{"compound": "CrBiSe2", "space_group": "R-3m", "method": "PBEsol", "heat of formation [eV per atom]": -0.36}
{"compound": "C14H24N2NiO15P4", "space_group": "C2/c, #15", "method": "r²SCAN", "net magnetization [μ_B/atom]": 0.03}
{"compound": "GaAu3Ca2", "space_group": "R-3m, #166", "method": "r²SCAN", "cell volume per atom [Å³ per atom]": 20.6}
{"compound": "Pb4H6Cl10Si4", "space_group": "P-1, #2", "method": "HSEsol", "calculated lowest direct band-gap energy E_dir [eV]": 3.162}
{"compound": "TiZrBaO5", "space_group": "C2/c, #15", "system": "on the lattice of BaZrGeO5", "method": "PBEsol", "optical absorption threshold at 10 per micron [eV]": 4.216, "R(589 nm) [%]": 14.68, "refractive index at 589 nm": 2.242, "extinction coefficient κ (λ = 589 nm)": 0.000, "refractive index at 193 nm": 2.395, "extinction coefficient κ (λ = 193 nm)": 1.332}
{"compound": "Cu3Mg2Si", "space_group": "R-3m, #166", "method": "PET-OMat-S (machine-learned potential)", "Hill shear modulus [GPa]": 53.58, "Hill-averaged Young's modulus [GPa]": 135.1, "C11 [GPa]": 163.6, "C12 [GPa]": 55.99, "C13 [GPa]": 52.58, "C33 [GPa]": 199.7}
{"compound": "SbSe2", "space_group": "C2/m, #12", "system": "+2% biaxial strain in the (001) plane", "method": "HSE06+D3", "cell volume per atom [Å³ per atom]": 28.0}
{"compound": "Ge3SnSe2Te2", "space_group": "P4mm, #99", "system": "-1.6% uniaxial strain along [110]", "method": "mBEEF", "cell volume per atom [Å³ per atom]": 26.1}
{"compound": "In2Co", "space_group": "Fddd, #70", "method": "PET-OMat-S (machine-learned potential)", "heat of formation [eV per atom]": 0.01}
{"compound": "6R-TaS2", "space_group": "R3m", "system": "-4.5% biaxial strain in the (0001) plane", "measured": "unstrained TaS2 (Fmm2): volume = 35.06 Å³/atom (diffraction)", "method": "r2SCAN+D3(BJ)", "cell volume per atom [Å³ per atom]": 17.8}
{"compound": "CoNb7", "space_group": "Im-3m, #229", "method": "r²SCAN", "cell volume per atom [Å³ per atom]": 17.1}
{"compound": "La2RbCsO4", "space_group": "P-6m2, #187", "method": "LDA", "cell volume per atom [Å³ per atom]": 19.2}
{"compound": "Cu2Au9Mn", "space_group": "P4/mmm, #123", "method": "PBEsol+DMFT", "maximum long-time d-shell magnetic moment in the paramagnetic phase [μB]": 3.957, "largest instantaneous d-shell magnetic moment [μB]": 4.032}
{"compound": "Al4Ni", "space_group": "I4/m, #87", "system": "+2.4% biaxial strain in the (001) plane", "method": "PET-OMat-S (machine-learned potential)", "strain energy per atom [meV per atom]": 6.919, "⟨σ∥⟩ (tension positive) [GPa]": 3.168}
{"compound": "delafossite InCuO2", "space_group": "R-3m, #166", "method": "PBEsol", "me* [m0]": 0.50}
{"compound": "CdCu2GeS3Se", "space_group": "Cm, #8", "method": "HSE06", "a [Å]": 7.913, "lattice parameter b [Å]": 7.884, "c lattice constant [Å]": 6.629, "D_calc [g/cc]": 4.844, "mean distance to the closest neighbouring atom [Å]": 2.316, "interaxial angle β in the conventional cell [degrees]": 126.1}
{"compound": "AlZn5Ag2", "space_group": "Pbam, #55", "method": "r²SCAN", "DOS near EF (about ±0.4 eV) [states/eV per atom]": 0.264, "total-energy difference E − E_I4/mmm [meV per atom]": -2.29}
{"compound": "Ta2MoAl8Ni", "space_group": "P3m1", "method": "EAM (force field)", "Hill shear modulus [GPa]": 31.58, "Hill-averaged Young's modulus [GPa]": 86.32, "C11 [GPa]": 146.1, "C12 [GPa]": 81.75, "C13 [GPa]": 88.14, "C33 [GPa]": 164.9}
{"compound": "NiCa3O4", "space_group": "R-3c, #167", "method": "r²SCAN", "cell volume per atom [Å³ per atom]": 13.1}
{"compound": "PbAs", "space_group": "P-3m1", "method": "optPBE-vdW", "heat of formation [eV per atom]": 0.16}
{"compound": "ZrZnO3", "space_group": "I4/mcm, #140", "method": "MACE-MPA-0 (machine-learned potential)", "remark": "without LO-TO splitting", "ω_max(Γ) [cm-1]": 887}
{"compound": "Hg2NI", "space_group": "P63/mmc", "method": "PET-MAD-S 1.6 (machine-learned potential)", "cell volume per atom [Å³ per atom]": 28.5}
{"compound": "Hf6NiAs2", "space_group": "P-62m", "system": "on the lattice of Ti6NiAs2", "method": "PBEsol", "mean distance to the closest neighbouring atom [Å]": 2.539, "mean first-shell distance at the Hf site [Å]": 2.816}
{"compound": "WCl6", "space_group": "R-3", "system": "at 4.5 GPa", "method": "DD-RSH-CAM", "calculated bandgap [eV]": 2.65}
{"compound": "RhAsS", "space_group": "Pmn2_1, #31", "system": "on the lattice of CoAsS", "measured": "unstrained RhAsS (phase not stated): band gap = 1.2 eV", "method": "WC", "calculated bandgap [eV]": 0.23}
{"compound": "Ga5MnFe4", "space_group": "P4/mmm, #123", "method": "PBEsol+DMFT", "maximum long-time d-shell magnetic moment in the paramagnetic phase [μB]": 2.311, "largest instantaneous d-shell magnetic moment [μB]": 2.809}
{"compound": "Mg2CrTaN4", "space_group": "P2/m", "system": "+0.75% uniaxial strain along [100]", "method": "SevenNet-0 (machine-learned potential)", "strain energy per atom [meV per atom]": 0.390, "σ (uniaxial, tension positive) [GPa]": 1.691}
{"compound": "TeAsI", "space_group": "P2_1/m, #11", "system": "+1.2% biaxial strain in the (100) plane", "method": "HLE16", "calculated lowest direct band-gap energy E_dir [eV]": 1.233}
{"compound": "AsAl4B3N8", "space_group": "P3m1", "method": "r²SCAN", "hole conductivity effective mass (directional harmonic mean) [m0]": 2.622}
{"compound": "RuCoTa", "space_group": "P6_3/mmc, #194", "method": "MACE-MPA-0 (machine-learned potential)", "remark": "without LO-TO splitting", "ω_max(Γ) [cm-1]": 231}
{"compound": "Sn4CGe3", "space_group": "P3m1, #156", "method": "PBEsol", "C44 [GPa]": 24.78, "Poisson's ratio (Voigt–Reuss–Hill average)": 0.299, "empirical-model Hv [GPa]": 4.128, "speed of sound (longitudinal, polycrystalline) [km s⁻¹]": 4.044, "S-wave velocity of the polycrystalline material [km s⁻¹]": 2.165, "Debye temperature (elastic) [K]": 245.9}
{"compound": "CuLaP", "space_group": "P6_3/mmc, #194", "system": "on the lattice of LaPdP", "method": "r²SCAN", "incompressibility [GPa]": 75}